Crystal & Symmetry & System & Method & Remark & Result & observed \\
\hline
A15 IrV₃ & Pm-3n & - & r2SCAN+rVV10 & - & crystal cohesive energy 6.16 eV/atom & - \\
neighborite (sodium magnesium fluoride) & - & - & DFT-PBEsol & - & C33 120 GPa; C44 38.8 GPa; C66 43.6 GPa & - \\
perovskite ETO & Pm-3m & - & r2SCAN+D3 & - & C33 377 GPa; C44 108 GPa; C66 108 GPa & C44 116.3 GPa (cubic perovskite, single crystal, 288 K, resonant ultrasound spectroscopy) \\
hcp holmium & P6₃/mmc & - & BLYP & 4f moments left out & magnetization M 0.00 μB per atom & saturation moment per atom 10.34 μB (low-temperature saturation magnetization) \\
α-tin monoselenide & Pnma & - & DFT (LDA) & - & a-axis length 11.319 Å; lattice parameter b 4.117 Å; cell parameter along the c axis 4.315 Å & a = 11.5, b = 4.15, c = 4.44 Å (orthorhombic GeS-type layered (gamma phase), ceramic, 300 K, Pnma setting, powder XRD, on the paper's own axes) \\
B1 sodium bromide & - & - & r2SCAN+D3 & - & average volume per atom 25.5 Å³/atom & volume 26.64 Å³/atom (diffraction) \\
TbFeO3 & Pnma & - & revPBE & - & a-axis length 5.699 Å; lattice parameter b 7.727 Å; cell parameter along the c axis 5.346 Å & a = 5.33, b = 5.6, c = 7.65 Å (orthorhombic perovskite, single crystal, 300 K, Pbnm setting, x-ray diffraction, on the paper's own axes) \\
Mo₄Y₂O₁₅ & P2₁/c & - & DFT (LDA) & - & a-axis length 6.619 Å; lattice parameter b 9.523 Å; cell parameter along the c axis 10.425 Å; β 105.72 deg & a = 6.811, b = 9.583, c = 10.512 Å (monoclinic, single crystal, 293 K, single-crystal X-ray diffraction, on the paper's own axes) \\
post-perovskite PtCaO₃ & - & - & DFT (LDA) & - & aggregate shear modulus 81.3 GPa; aggregate Young's modulus 213 GPa; isotropic Poisson's ratio 0.307; C11 393 GPa; C12 113 GPa; C13 82.4 GPa & - \\
KTP-type potassium titanyl arsenate & - & - & B3LYP & of the electrons alone, at long wavelengths & RI 1.79; Δn 0.0764 & size of the birefringence 0.0863 (at 1064 nm) \\
cubic strontium fluoride & - & geometry optimized with r2SCAN & HISS & - & calculated lowest direct bandgap 10.25 eV & - \\
ZnSm₂BaO₅ & Pnma & - & DFT-HSE06 & 4f levels left out & calculated lowest direct bandgap 4.58 eV & - \\